Computed values

DFT-PBEsol run on WC [Cmcm, No. 63], -2.4% strain applied along the [100] axis finished: cell volume per atom = 10.9 Å3/atom [measured: unstrained WC (P-6m2): volume = 10.38 Å³/atom (300 K, diffraction)]